Simulation summary

Pb$_2$ZnNSb (space group P2$_1$/m, No. 11) | SevenNet-0 (machine-learned potential) | bulk elastic modulus: 26 GPa
cubic RbCdF$_3$ | PBEsol | calculated band-gap energy: 3.02 eV
B$_3$P$_2$As (space group Pmm2, No. 25), pressure: 4 GPa | PET-OMat-S (machine-learned potential) | V/N: 12.1 Å^3/atom
Sn$_4$O$_5$ (space group C2/m, No. 12) | r2SCAN | average DOS within approximately ±0.2 eV of the Fermi level: 0.140 states/eV per atom
Ca$_2$Al$_2$O$_5$ (space group Immm, No. 71), constrained to the Sr$_2$Al$_2$O$_5$ lattice | evGW0@r2SCAN | calculated band-gap energy: 4.86 eV
CaYZn2Ga2 (space group P-3m1), +2% biaxial strain in the (0001) plane, other dimensions held | r2SCAN-L | average DOS within approximately ±0.2 eV of the Fermi level: 0.394 states/eV per atom
Ni3Ag6InSb (space group Cm), -0.5% uniaxial strain along [010] | r2SCAN | average DOS within approximately ±0.4 eV of the Fermi level: 0.484 states/eV per atom
Mg$_2$NiAl (space group P6$_3$/mmc, No. 194), +0.75% uniaxial deformation along [1$\bar{1}$00] | HSE06 | calculated band-gap energy: 0.00 eV
TiRuPt2Si5 (space group P3m1) | PBEsol | V/N: 15.8 Å^3/atom
TaWNb2Si4As4 (space group I4mm) | PET-OMat-S (machine-learned potential) | bulk elastic modulus: 157 GPa
Pd$_6$AlPb (space group Amm2, No. 38) | HSE06 | average DOS within approximately ±0.4 eV of the Fermi level: 0.453 states/eV per atom
Ti$_2$NbVSi$_4$ (space group Pmmm, No. 47), under biaxial strain of -3% in the (010) plane | OFR2 | average DOS within approximately ±0.2 eV of the Fermi level: 0.447 states/eV per atom | strain energy per atom: 31.21 meV atom⁻¹ | mean biaxial stress (tension positive): -12.65 GPa
Mn$_6$Te$_5$S (space group R3, No. 146), uniaxial strain ∥ [11$\bar{2}$0]: +1.6%, transverse dimensions constant | HISS | calculated band-gap energy: 1.97 eV
CaSnCd$_2$O$_4$ (space group Pmm2, No. 25) | PBEsol | V/N: 17.6 Å^3/atom
Sb$_2$O$_3$ (space group P2$_1$/m, No. 11), pressure: 6 GPa | HSE06+D3(BJ) | calculated band-gap energy: 3.19 eV; vs measured: Sb2O3 (phase not stated) at ambient pressure: band gap = 4.2 eV
Hf$_5$Fe$_4$Ge (space group P4/mmm, No. 123) | HISS (remark: doubtful: a missing or small moment may come from starting with too little spin, or none) | average DOS within approximately ±0.2 eV of the Fermi level: 0.276 states/eV per atom
CrFePt6 (space group P4/mmm), -0.8% biaxial strain in the (110) plane | v2-sregTM | magnetic moment: 0.94 μB per atom
NaGaCl3Br (space group Cm) | evGW0@r2SCAN | calculated smallest valence-to-conduction band gap at the same k-point: 7.458 eV
Tl$_2$MnSnTe$_4$ (space group I$\bar{4}$2m, No. 121) | HSE06 | maximum site-projected spin moment: 4.482 μB
Cu4InGaAl2S8 (space group Amm2), -1% uniaxial strain along [100] | LDA | calculated smallest valence-to-conduction band gap at the same k-point: 0.659 eV
Sc$_4$Au$_3$Cu (space group P4/mmm, No. 123) | MACE-MPA-0 (machine-learned potential) | c$_{44}$: 46.55 GPa | polycrystalline Poisson's ratio ν (Hill average): 0.293 | polycrystalline longitudinal sound velocity: 3.877 km/s | speed of sound (shear waves, polycrystal): 2.097 km/s | Debye temperature Θ$_D$ from the average sound velocity: 260.4 K
Ag$_5$Pt$_4$Ni (space group Pmmm, No. 47) | PBEsol | E$_f$: 0.11 eV/atom
β-cristobalite SiO$_2$ (space group I$\bar{4}$2d, No. 122), under biaxial strain of +1.2% in the (100) plane | PET-MAD-S 1.6 (machine-learned potential) | V/N: 15.3 Å^3/atom; vs measured: unstrained SiO2 (P3221): volume = 12.55 Å³/atom (diffraction)
LaIrPdSb2 (space group P4/nmm) | vdW-DF-C09 | average DOS within approximately ±0.2 eV of the Fermi level: 0.409 states/eV per atom